DFT results

r2SCAN predicts that SrSi2 (strontium silicide) [P4132] has a volume of 23 Å³/atom. In the lab, SrSi2 (P4132) shows a volume of 23.04 Å³/atom (diffraction).

PBE+D3(BJ) predicts that V_I[0] in RuPd4AlI2 (ruthenium palladium aluminum iodide) [I4/mmm] (32-atom cell) has an electronic density of states near the Fermi level (within about 0.4 eV) of 0.755 states/eV per atom.

MACE-MPA-0 (machine-learned potential) gives Ga2InP2Sb [I-4m2] a volume of 26 Å³/atom.

r2SCAN predicts that intermetallic Co2Ni2Al3In [I4mm] has an electronic density of states near the Fermi level (within about 0.4 eV) of 0.494 states/eV per atom.